DFT results

Task: estimate the r²SCAN result for CuGaSe2 (I41/amd).
Answer: density of states within about 0.2 eV of the Fermi level 0.358 states/eV per atom

Q: What does PBE+U give for NiV2P2O10 (P21/c)?
A: The volume is 12 Å³ per atom.

Q: What does PBEsol give for perovskite potassium zinc fluoride (Pm-3m) (uniaxial strain ε = -2% along [001])?
A: The theoretical band gap is 3.6 eV.

Task: estimate the MACE-MPA-0 (machine-learned potential) result for La2ScGaO6 (P21/c).
Answer: formation energy -3.3 eV per atom

Task: estimate the PBEsol result for ordered Ge0.8Sn0.2 (I-4m2) (remark: doubtful: it includes the strain energy of another functional's geometry).
Answer: formation energy 0.0 eV per atom

Q: What does LAK give for TaWTe4 (P-6m2) (remark: doubtful: it includes the strain energy of another functional's geometry)?
A: The formation energy is -0.1 eV per atom.

Q: What does SevenNet-l3i5 (machine-learned potential) give for Na2KTe3 (P-62m)?
A: The volume is 37 Å³ per atom.

Task: estimate the SevenNet-0 (machine-learned potential) result for HfGe4SiN8 (R3m) (+1.6% (10-10) biaxial strain).
Answer: energy relative to the unstrained cell 5.718 meV/atom and mean in-plane stress, positive in tension 5.385 GPa

Q: What does MACE-MPA-0 (machine-learned potential) give for InCuO (Aem2)?
A: The formation energy is -0.6 eV per atom.

Q: What does HSE06@PBE give for GeSi2O6 (C2) (uniaxial strain ε = -1.2% along [001])?
A: The theoretical band gap is 6.7 eV.

Q: What does PET-OMat-S+D3(BJ) (machine-learned potential) give for a sheet of InGaSe2 (+2% uniaxial strain along a shortest lattice vector, other dimensions held) (remark: without LO-TO splitting)?
A: The highest zone-center phonon frequency is 258 cm⁻¹.

Task: estimate the LDA result for TaTe2 (P63/mmc).
Answer: formation energy -0.3 eV per atom

Q: What does r²SCAN+D4 give for ordered RbBr0.75Cl0.25 (Im-3m) (fixed Cs4Br3Cl cell) (remark: without LO-TO splitting)?
A: The highest zone-center phonon frequency is 80 cm⁻¹.

Task: estimate the PET-OMAD-S (machine-learned potential) result for Cd3SeTe2 (P3m1).
Answer: lowest optical phonon at the zone centre (negative if imaginary) 27.12 cm⁻¹

Q: What does SevenNet-0 (machine-learned potential) give for CoNi3Si8 (Pm-3m) (+4.5% [001]/[110] shear strain)?
A: The energy relative to the unstrained cell is 2.520 meV/atom and the shear stress is 1.406 GPa.

Q: What does r²SCAN give for Li2AgIn (Fm-3m)?
A: The density of states within about 0.2 eV of the Fermi level is 0.288 states/eV per atom, the mean Fermi velocity is 11.54 10⁵ m/s, the shear modulus (Hill average) is 19.12 GPa, the Young's modulus (Hill average) is 49.49 GPa, the elastic constant C11 is 47.54 GPa and the elastic constant C12 is 36.36 GPa.

Experiment gives InTe (Fm-3m) a volume of 29.22 Å³/atom (diffraction).
Q: What does LDA give for InTe (indium monotelluride) (P-6m2)?
A: The volume is 33 Å³ per atom.

Task: estimate the PBEsol result for NbSi3C2Ge2 (P3m1) (remark: doubtful: it includes the strain energy of another functional's geometry).
Answer: formation energy 0.1 eV per atom

Q: What does PET-OMat-S (machine-learned potential) give for CuCoPtNi (Pmmm)?
A: The formation energy is 0.0 eV per atom.

Q: What does PBEsol give for Ru2CuAl6 (C2/m) (+3% shear strain between [010] and [100])?
A: The theoretical band gap is 0.0 eV.

In experiments on Si0.5Ge0.5 (alloy, amorphous), the optical gap is 1.45 eV (film, hydrogenated a-Si,Ge:H, about 50 at.% Ge, glow discharge, Tauc plot).
Task: estimate the r²SCAN result for ordered Si0.5Ge0.5 (Pm) (uniaxial strain ε = -1.6% along [010]).
Answer: theoretical band gap 0.4 eV

Q: What does PBE give for LuTe (lutetium monotelluride) (Fm-3m) (fixed LuSe cell)?
A: The density of states within about 0.2 eV of the Fermi level is 0.431 states/eV per atom and the mean Fermi velocity is 9.603 10⁵ m/s.

Experimentally, GaTe0.5Se0.5 (alloy, monoclinic, C2/m) has a band gap of 1.8 eV (nanostructure, photoluminescence).
Q: What does HSE06@PBE give for ordered GaTe0.5Se0.5 (P3m1) (uniaxial strain ε = -0.8% along [11-20])?
A: The theoretical band gap is 0.7 eV.

Q: What does PBE give for α-Ga2O3 (R-3c) (+1% biaxial strain in the (0001) plane)?
A: The hole mass (harmonic mean over directions) is 1.516 m_e, the energy relative to the unstrained cell is 2.466 meV/atom and the mean in-plane stress, positive in tension is 4.157 GPa.

Q: What does PBEsol give for Si4CGe3 (Amm2) (uniaxial strain ε = +1% along [010])?
A: The volume is 18 Å³ per atom.

Task: estimate the PBE result for La3Ag3Si2Ge (P-6) (-1% (0001) biaxial strain) (remark: doubtful).
Answer: density of states within about 0.2 eV of the Fermi level 0.180 states/eV per atom

Task: estimate the PET-MAD-S 1.6 (machine-learned potential) result for CdBi2 (I4122).
Answer: shear modulus (Hill average) 10.79 GPa, Young's modulus (Hill average) 28.51 GPa, elastic constant C11 30.57 GPa, elastic constant C12 23.15 GPa, elastic constant C13 22.56 GPa and elastic constant C33 45.91 GPa

Task: estimate the PBEsol result for MnSiN2 (manganese silicon nitride) (Pna21) (+3.6% (001) biaxial strain).
Answer: largest spin moment on one atom 3.612 μB and mean in-plane stress, positive in tension 10.41 GPa

Task: estimate the r²SCAN result for TlAl (Cmmm).
Answer: density of states within about 0.2 eV of the Fermi level 0.428 states/eV per atom and mean Fermi velocity 14.24 10⁵ m/s

Task: estimate the PBEsol result for GaScAl2O6 (Imm2) (remark: doubtful).
Answer: hole mass (harmonic mean over directions) 1.350 m_e

Q: What does PBE give for NaAgO (I4/mmm) (+2% uniaxial strain along [001], other dimensions held)?
A: The lowest optical phonon at the zone centre (negative if imaginary) is 54.35 cm⁻¹, the mean electronic relative permittivity is 4.402 and the long-wavelength refractive index (mean over directions) is 2.098.

Q: What does r²SCAN give for FeLa2BiO6 (R-3) (uniaxial strain ε = +0.8% along [1-100])?
A: The lattice constant c is 13.90 Å, the density is 7.304 g/cm³, the mean distance to the nearest neighbour is 2.132 Å, the shortest distance from O to its first shell of neighbours is 2.023 Å, the longest distance from O to its first shell of neighbours is 2.044 Å and the mean transverse strain is -0.294 %.